Calculated properties

With r2SCAN, we obtain for Nb6Sr3Si4O26 (Cm, no. 8) a volume per atom of 13.8 A^3/atom.
In experiments on Mo6NaSe8 (R-3), the volume is 20.66 Å³/atom (300 K, diffraction). Calculations on Mo6NaSe8 (R-3, no. 148) with r2SCAN yield a volume per atom of 21.4 A^3/atom.